First-principles data

* BaPbF6 (space group R-3m): WC VRH shear modulus G 21.17 GPa, Young's modulus (Voigt–Reuss–Hill average) 56.33 GPa, single-crystal elastic constant C11 85.05 GPa, single-crystal elastic constant C12 39.49 GPa, single-crystal elastic constant C13 31.30 GPa
* ordered K0.5Na0.5GaO2 (space group P-1): SevenNet-0 (machine-learned potential) VRH shear modulus G 48.71 GPa, Young's modulus (Voigt–Reuss–Hill average) 127.8 GPa, Γ-point frequency of the computational cell's topmost phonon branch 541.9 cm^-1, energy per atom referenced to the C2/m atomic arrangement 2.323 meV per atom, Poisson's ratio from the Hill-averaged bulk and shear moduli 0.312, polycrystalline longitudinal sound velocity 6.192 km s⁻¹
* Ag2CuAl9 (space group P4/mmm): PET-OMat-S (machine-learned potential) VRH shear modulus G 7.03 GPa, Young's modulus (Voigt–Reuss–Hill average) 20.48 GPa, single-crystal elastic constant C11 100.0 GPa, single-crystal elastic constant C12 64.68 GPa, single-crystal elastic constant C13 67.15 GPa, single-crystal elastic constant C33 104.1 GPa
* Ag2InAlO4 (space group P-6m2): MACE-MPA-0+D3(BJ) (machine-learned potential) VRH shear modulus G 47.46 GPa, Young's modulus (Voigt–Reuss–Hill average) 127.5 GPa, single-crystal elastic constant C11 200.5 GPa, single-crystal elastic constant C12 83.65 GPa, single-crystal elastic constant C13 74.33 GPa, single-crystal elastic constant C33 395.2 GPa
* ordered Ba0.5Sr0.5NbO3 (space group P4/mmm): MACE-MPA-0 (machine-learned potential) VRH shear modulus G 72.51 GPa, Young's modulus (Voigt–Reuss–Hill average) 189.4 GPa, single-crystal elastic constant C11 309.9 GPa, single-crystal elastic constant C12 90.96 GPa, single-crystal elastic constant C13 88.85 GPa, single-crystal elastic constant C33 307.7 GPa
* body-centered cubic W: GFN1-xTB (tight binding) VRH shear modulus G 142.2 GPa, Young's modulus (Voigt–Reuss–Hill average) 365.6 GPa, single-crystal elastic constant C11 429.1 GPa, single-crystal elastic constant C12 212.6 GPa, single-crystal elastic constant C44 170.6 GPa, Poisson's ratio from the Hill-averaged bulk and shear moduli 0.286 [experimental value: shear modulus = 160.6 GPa (293 K), Young's modulus = 407 GPa (bcc, 298 K), C11 = 501 GPa (cubic, single crystal, 293 K), C12 = 199 GPa (single crystal, 298 K), C44 = 151 GPa (bcc, single crystal, 298 K), Poisson's ratio = 0.28 (wire)]
* Ta2RuIrO8 (space group Cmmm): SevenNet-0 (machine-learned potential) VRH shear modulus G 63.68 GPa, Young's modulus (Voigt–Reuss–Hill average) 174.6 GPa, Poisson's ratio from the Hill-averaged bulk and shear moduli 0.371, polycrystalline longitudinal sound velocity 5.735 km s⁻¹, polycrystalline transverse sound velocity 2.597 km s⁻¹, Debye characteristic temperature from elastic data 386.5 K
* HfSTe (space group P63mc): PBE+D3(BJ) VRH shear modulus G 15.26 GPa, Young's modulus (Voigt–Reuss–Hill average) 39.98 GPa, single-crystal elastic constant C11 84.84 GPa, single-crystal elastic constant C12 42.54 GPa, single-crystal elastic constant C13 14.02 GPa, single-crystal elastic constant C33 40.06 GPa
* wurtzite InN (space group P63mc): DFT (PBEsol) VRH shear modulus G 53.85 GPa, Young's modulus (Voigt–Reuss–Hill average) 142.7 GPa, single-crystal elastic constant C11 215.0 GPa, single-crystal elastic constant C12 108.0 GPa, single-crystal elastic constant C13 89.23 GPa, single-crystal elastic constant C33 223.2 GPa [experimental value: C12 = 104 GPa (298 K); InN (P63mc): C11 = 225 GPa (film, grazing-incidence inelastic x-ray scattering), C13 = 108 GPa (film, grazing-incidence inelastic x-ray scattering), C33 = 265 GPa (film, grazing-incidence inelastic x-ray scattering)]
* CdCoF4 (space group Cmmm): PET-OMat-S (machine-learned potential) VRH shear modulus G 27.04 GPa, Young's modulus (Voigt–Reuss–Hill average) 73.48 GPa, Poisson's ratio from the Hill-averaged bulk and shear moduli 0.358, polycrystalline longitudinal sound velocity 5.011 km s⁻¹, polycrystalline transverse sound velocity 2.354 km s⁻¹, Debye characteristic temperature from elastic data 327.1 K
* ordered NaTa0.5Nb0.5O3 (space group Fm-3m): MACE-MPA-0 (machine-learned potential) VRH shear modulus G 99.45 GPa, Young's modulus (Voigt–Reuss–Hill average) 252.5 GPa, energy per atom referenced to the P4mm structure 3.40 meV per atom
* NbMo4 (space group Fmmm): PET-MAD-S 1.6 (machine-learned potential) VRH shear modulus G 87.08 GPa, Young's modulus (Voigt–Reuss–Hill average) 222.3 GPa, Poisson's ratio from the Hill-averaged bulk and shear moduli 0.277, polycrystalline longitudinal sound velocity 5.370 km s⁻¹, polycrystalline transverse sound velocity 2.984 km s⁻¹, Debye characteristic temperature from elastic data 391.1 K [experimental value: Nb0.2Mo0.8 (alloy, bcc, Im-3m): Debye temperature = 461 K (calorimetric)]